Computed values

Ag<sub>2</sub>GaBSe<sub>2</sub>S<sub>2</sub> (space group C2, No. 5) by DFT-PBEsol → conduction-band effective mass 0.14 mₑ
In4As3Sb (space group P3m1) by PET-OMat-S (machine-learned potential) (remark: without LO-TO splitting) → highest phonon wavenumber at q = 0 (without LO–TO splitting) 201 cm^-1
T′-phase lanthanum cuprate, (100) biaxial strain, ε = -2.25% by DFT (r2SCAN) → lowest ω<sub>opt</sub>(Γ) (< 0 if imaginary) 130.0 cm^-1
Ni<sub>2</sub>AuSn (space group Fm-3m, No. 225) by hybrid DFT (HSE06) → volume 14.4 Å3/atom
BeMn<sub>3</sub>S<sub>4</sub> (space group Cm, No. 8) by HSEsol → net spin moment 0.00 μB per atom
ordered Ba<sub>0.25</sub>Sr<sub>0.5</sub>Ca<sub>0.25</sub>Se<sub>0.5</sub>S<sub>0.5</sub> (space group P2/m, No. 10) by r2SCAN0 → calculated band gap 3.99 eV
PbMgSSe (space group P-4m2, No. 115) by AM05 → ΔH<sub>f</sub> -0.73 eV atom⁻¹
PbMg5Se6 (space group C2/m) by DFT-PBEsol → lowest ω<sub>opt</sub>(Γ) (< 0 if imaginary) 67.29 cm^-1, ε<sub>∞</sub> (isotropic average) 8.294, orientationally averaged refractive index in the long-wavelength limit 2.880
HfGe (space group Cmcm) by hybrid DFT (HSE06) → calculated band gap 0.00 eV; vs experiment: HfGe (Pnma): band gap = 0 eV (metallic, no gap)
HgAg<sub>2</sub>SiTe<sub>4</sub> (space group I-42m, No. 121) by DFT (r2SCAN) (remark: without LO-TO splitting) → highest phonon wavenumber at q = 0 (without LO–TO splitting) 344 cm^-1
ordered NaBa<sub>0.5</sub>Sr<sub>0.5</sub>As (space group P-4m2, No. 115) by N12 → lowest ω<sub>opt</sub>(Γ) (< 0 if imaginary) 54.01 cm^-1
ordered AlP<sub>0.4</sub>As<sub>0.6</sub> (space group I-4m2, No. 119), (110) biaxial strain, ε = +2% by DFT-PBEsol → E(ε) − E(0) 5.986 meV per atom, half-trace of the in-plane stress tensor (compression negative) 2.149 GPa
YSc<sub>2</sub>GaN<sub>4</sub> (space group Pm, No. 6) by DFT (r2SCAN) (remark: without LO-TO splitting) → highest phonon wavenumber at q = 0 (without LO–TO splitting) 666 cm^-1
ordered Sc<sub>0.8</sub>Ga<sub>0.2</sub>N (space group C2/m, No. 12) by DFT-PBEsol → calculated band gap 0.34 eV
TiCo<sub>2</sub>Al<sub>2</sub> (space group I4/mmm, No. 139) by DFT (r2SCAN) → DOS within ~0.4 eV of E<sub>F</sub> 0.832 states/eV per atom, spin polarization near the Fermi level -38.01 %, maximum local spin moment 1.744 μ_B
Sc2SeS (space group R-3m) by DFT (LDA) → volume 17.8 Å3/atom
Ca<sub>2</sub>ThS<sub>4</sub> (space group Cmmm, No. 65), -4.5% axial strain in the [001] direction by PBE0+SOC → calculated band gap 3.85 eV
Ir<sub>2</sub>NiSi<sub>6</sub> (space group P-3m1, No. 164) by DFT-PBEsol → lowest ω<sub>opt</sub>(Γ) (< 0 if imaginary) 59.04 cm^-1, phonon-limited basal-plane resistivity at 300 K 17.05 μΩ-cm, c-axis resistivity due to electron-phonon scattering at 300 K 25.87 μΩ-cm, λ<sub>e</sub>-ph 0.444, mean free path of electrons at 300 K 8.272 nm
ordered PbS<sub>0.5</sub>Se<sub>0.25</sub>Te<sub>0.25</sub> (space group R3m, No. 160) by MACE-MPA-0 (machine-learned potential) → shear modulus (VRH average) 21.91 GPa, E<sub>VRH</sub> 56.41 GPa, second-order elastic constant C<sub>11</sub> 71.64 GPa, second-order elastic constant C<sub>12</sub> 26.41 GPa, second-order elastic constant C<sub>13</sub> 34.66 GPa, second-order elastic constant C<sub>33</sub> 62.57 GPa
YAuS<sub>2</sub> (space group P2/m, No. 10) by SevenNet-l3i5 (machine-learned potential) → ΔH<sub>f</sub> -1.25 eV atom⁻¹
27R-silicon carbide (space group R3m, No. 160), +1.5% axial strain in the [1-100] direction by DFT (r2SCAN) → E(ε) − E(0) 3.561 meV per atom, uniaxial stress σ (positive in tension) 7.334 GPa
In<sub>6</sub>AlP<sub>7</sub> (space group I-4m2, No. 119) by DFT-PBEsol → ΔH<sub>f</sub> -0.25 eV atom⁻¹
CdHgO2 (space group R-3m) by WC → ΔH<sub>f</sub> -0.78 eV atom⁻¹
TiMoS<sub>3</sub>Te (space group P3m1, No. 156) by DFT-PBEsol → net spin moment 0.00 μB per atom